According to DFT-LDA, Hf2Ti2CN in I-4m2 (1 + 1 superlattice) has a DOS within ~0.4 eV of E_F of 0.562 states/eV per atom.
At the TPSS level, alpha-ferrous sulphate shows a magnetization M of 0.67 Bohr magnetons per atom.
According to r2SCAN meta-GGA, Hf4Pt2AlGa in Pmmm (2 + 2 superlattice) has an average distance from Al to its 12 nearest neighbors of 2.948 Å.
According to PBEsol+SOC, Al2GaInP4 in Pm, no. 6 (1:1 superlattice) has a computed band gap E_g of 1.25 eV.
At the revTPSS level, SnMgAg2Y2 in P3m1, no. 156 (2:2 superlattice) shows a DOS within ~0.4 eV of E_F of 0.734 states/eV per atom.
At the HSE06 hybrid DFT level, a nanosheet of ordered AlSe0.5S0.5 shows a computed band gap E_g of 2.87 eV.
At the PET-MAD-S 1.6 (machine-learned potential) level, ordered Sn0.5Si0.5C in P-4m2, no. 115 shows a mean atomic volume of 13.0 Å^3/atom.
As measured, Ni2Hf (Fd-3m) has a volume of 13.72 Å³/atom (diffraction). According to PET-OMat-S (machine-learned potential), cubic Laves phase Ni2Hf has a mean atomic volume of 13.7 Å^3/atom.
At the rev-vdW-DF2 level, a nanosheet of cobalt dichloride (bilayer, parallel stacking, Cl over Co) shows a magnetization M of 1.00 Bohr magnetons per atom.
According to HSE06 hybrid DFT, a nanosheet of indium(II) sulfide (two monolayers stacked with a 180° twist, sulfur over hollow sites) has a computed band gap E_g of 2.16 eV.
At the r2SCAN meta-GGA level, ordered NiSe0.5S0.5 in R3m, no. 160 (1:1 superlattice) shows a DOS within ~0.4 eV of E_F of 0.525 states/eV per atom.
According to SCAN, Hf2PbBaO6 in P4/mmm, no. 123 has a computed band gap E_g of 3.78 eV.
According to DFT (PBEsol), TiHfPb2N4 in Cm, no. 8 (1:1 superlattice) has a heat of formation of -0.69 eV per atom.
At the DFT-LDA level, PbGeZn2O4 in P4mm (1 + 1 superlattice) shows a hole effective mass (harmonic mean over directions) of 0.833 m₀.
At the HSE06@PBE level, RbLiSe2 in P63/mmc shows a computed band gap E_g of 1.78 eV.
According to DFT (PBEsol), Sr2SeSO6 in Pm (1 + 1 superlattice) (remark: doubtful) has a conduction-band effective mass of 0.89 m₀.